DFT results

TaSi3C4 (P3m1), -3% uniaxial strain along [11-20] by GFN1-xTB (tight binding) → D(E) averaged from about 0.4 eV below to about 0.4 eV above E$_F$ 0.273 states/eV per atom
Ag6 Se5 Te1 (P3m1), -1.5% uniaxial strain along [0001] by PBEsol → D(E) averaged from about 0.4 eV below to about 0.4 eV above E$_F$ 0.340 states/eV per atom, energy relative to the unstrained structure 1.223 meV/atom, tension-positive uniaxial stress -1.021 GPa
Fe2 Mn1 Pd8 Pt1 (Pmm2), on the lattice of MnFe2PtNi8 by PBEsol → D(E) averaged from about 0.4 eV below to about 0.4 eV above E$_F$ 0.914 states/eV per atom, spin polarisation in the vicinity of the Fermi level -15.86 %, maximum site-projected spin moment 3.258 μB
C1 N1 Zr2 (P3m1) by r2SCAN → D(E) averaged from about 0.4 eV below to about 0.4 eV above E$_F$ 0.231 states/eV per atom
MoReSn2S8 (Pmm2) by LDA → D(E) averaged from about 0.4 eV below to about 0.4 eV above E$_F$ 0.350 states/eV per atom
Hf1 N6 Nb2 Ta3 (P3m1) by r²SCAN+SOC → D(E) averaged from about 0.4 eV below to about 0.4 eV above E$_F$ 0.374 states/eV per atom
As3 Ga1 In2 (Cmcm), at 4 GPa by LDA → D(E) averaged from about 0.4 eV below to about 0.4 eV above E$_F$ 0.440 states/eV per atom
Ir1 O4 Ru1 (P2$_1$/c), -4.5% biaxial strain in the (001) plane by vdW-DF → D(E) averaged from about 0.4 eV below to about 0.4 eV above E$_F$ 0.554 states/eV per atom
Li2TaNbP2Cl2 (P-6m2) by PBEsol → D(E) averaged from about 0.4 eV below to about 0.4 eV above E$_F$ 0.574 states/eV per atom
Mo1 Re1 S2 Se2 (Pm), +2.4% biaxial strain in the (001) plane by PBE+D3(BJ) → D(E) averaged from about 0.4 eV below to about 0.4 eV above E$_F$ 0.225 states/eV per atom, energy relative to the unstrained structure 14.29 meV/atom, average in-plane normal stress (+ tensile, − compressive) 5.049 GPa
W3SnSe8 (Pmm2) by GFN1-xTB (tight binding) → D(E) averaged from about 0.4 eV below to about 0.4 eV above E$_F$ 0.232 states/eV per atom
Fe1 Ni8 Pt7 (Fmmm), on the lattice of Mn7FeNi8 by r²SCAN+rVV10 → D(E) averaged from about 0.4 eV below to about 0.4 eV above E$_F$ 0.945 states/eV per atom, spin polarisation in the vicinity of the Fermi level -57.71 %, maximum site-projected spin moment 3.169 μB
Co5 Fe8 Pd3 (Cmm2) by PBE → D(E) averaged from about 0.4 eV below to about 0.4 eV above E$_F$ 0.825 states/eV per atom, spin polarisation in the vicinity of the Fermi level -61.52 %, maximum site-projected spin moment 2.872 μB
ordered Ta$_{0.5}$Nb$_{0.5}$C (P-6), at 7.5 GPa by PBE → D(E) averaged from about 0.4 eV below to about 0.4 eV above E$_F$ 0.520 states/eV per atom
BaSrO20 (P422) by LDA → D(E) averaged from about 0.4 eV below to about 0.4 eV above E$_F$ 0.584 states/eV per atom
Ta2NbCo9 (P-3m1), at 5 GPa by PBEsol → D(E) averaged from about 0.4 eV below to about 0.4 eV above E$_F$ 1.051 states/eV per atom
N7 Nb5 Ta1 Ti1 (I4mm), +1.2% shear strain between [001] and [100] by PBEsol → D(E) averaged from about 0.4 eV below to about 0.4 eV above E$_F$ 0.445 states/eV per atom
Nb1 Re1 S8 W2 (Pmm2), -2.4% biaxial strain in the (010) plane, other dimensions held by r²SCAN+D3(BJ) → D(E) averaged from about 0.4 eV below to about 0.4 eV above E$_F$ 0.357 states/eV per atom, average in-plane normal stress (+ tensile, − compressive) -6.498 GPa
C3 Ge3 Si4 Sn2 (P3m1), +3.6% biaxial strain in the (0001) plane by r²SCAN+rVV10 → D(E) averaged from about 0.4 eV below to about 0.4 eV above E$_F$ 0.153 states/eV per atom
Au3 H6 Li2 (C2/m) by optB88-vdW → D(E) averaged from about 0.4 eV below to about 0.4 eV above E$_F$ 0.094 states/eV per atom
nickel chromite (Fd-3m), +4.5% biaxial strain in the (001) plane by r2SCAN → D(E) averaged from about 0.4 eV below to about 0.4 eV above E$_F$ 0.353 states/eV per atom, spin polarisation in the vicinity of the Fermi level 100 %, maximum site-projected spin moment 2.857 μB, energy relative to the unstrained structure 9.843 meV/atom, average in-plane normal stress (+ tensile, − compressive) 9.247 GPa [measured: unstrained NiCr2O4 (Fddd): ordered moment = 1.83 μB (for Ni, 2 K, neutron powder diffraction)]
N6 Nb5 Ta1 (Cm), +3% biaxial strain in the (001) plane by PBEsol → D(E) averaged from about 0.4 eV below to about 0.4 eV above E$_F$ 0.221 states/eV per atom
cubic perovskite rubidium cobalt fluoride by PBEsol (remark: doubtful) → D(E) averaged from about 0.4 eV below to about 0.4 eV above E$_F$ 0.770 states/eV per atom, maximum site-projected spin moment 2.457 μB [measured: RbCoF3 (phase not stated): ordered moment = 3 μB (for Co, 4.2 K)]
Al4 C1 N3 Ti8 (P-3m1), -2% biaxial strain in the (0001) plane by r2SCAN → D(E) averaged from about 0.4 eV below to about 0.4 eV above E$_F$ 0.417 states/eV per atom, energy relative to the unstrained structure 12.02 meV/atom, average in-plane normal stress (+ tensile, − compressive) -7.594 GPa